DFT results

[HSE06] wurtzite MgTe [P63mc], at 2 GPa: atomic volume = 32.1 Å³ per atom; vs measured: MgTe (P63mc) at ambient pressure: volume 33.00 Å³/atom (diffraction)
[PET-MAD-S 1.6 (machine-learned potential)] Pd3PtSn4 [Pm]: atomic volume = 19.5 Å³ per atom
[r²SCAN+D3(BJ)-ATM+SOC] In3PAsBi [Imm2]: atomic volume = 30.2 Å³ per atom
[HSE06] Co2RhAl [P4/mmm]: atomic volume = 12.7 Å³ per atom